## TaNbN₂ (Pbcm, #57), (2,2) superlattice
PBEsol results
density of states within about 0.4 eV of the Fermi energy: 0.199 states/eV per atom
shear modulus (VRH average): 220.2 GPa
VRH Young's modulus: 546.6 GPa
Voigt-Reuss-Hill Poisson ratio ν_VRH: 0.241
v_L (polycrystal): 7.334 km/s
isotropic aggregate V_S: 4.283 km/s

## BaS₃ (Aea2, #41)
HSE06 results
formation energy per atom: -1.18 eV atom⁻¹

## VWBC (Pmn2₁, #31), (1,1) superlattice
PET-OMat-S (machine-learned potential) results
shear modulus (VRH average): 110.3 GPa
VRH Young's modulus: 290.6 GPa
Voigt-Reuss-Hill Poisson ratio ν_VRH: 0.317
v_L (polycrystal): 6.339 km/s
isotropic aggregate V_S: 3.279 km/s
elastic-constant Debye temperature T_D: 500.3 K

## YNi₂SiGe (Pma2, #28), (2,2) superlattice
HSE12s results
calculated band gap: 0.00 eV

## HfNbSi₂C₄ (Pm, #6), (1,1) superlattice
PET-MAD-S 1.6 (machine-learned potential) results
formation energy per atom: -0.15 eV atom⁻¹

## CrFeCoRu (Pmm2, #25), (2,2) superlattice
MACE-MPA-0 (machine-learned potential) results
atomic volume: 11.8 Å³/atom

## Nb₂Ti₂MoWCo₂ (P4mm, #99), (1,1) superlattice
PET-OMat-S (machine-learned potential) results
atomic volume: 15.2 Å³/atom

## inverse Heusler Mn₂CoGe
PBEsol results
remark: doubtful
unit-cell edge length a: 5.650 Å
mass per unit volume: 8.890 g/cm³
⟨d_NN⟩: 2.447 Å
average distance between Co and its 8 nearest neighbours: 2.447 Å
lab value: a = 5.8 Å (polycrystal, powder XRD)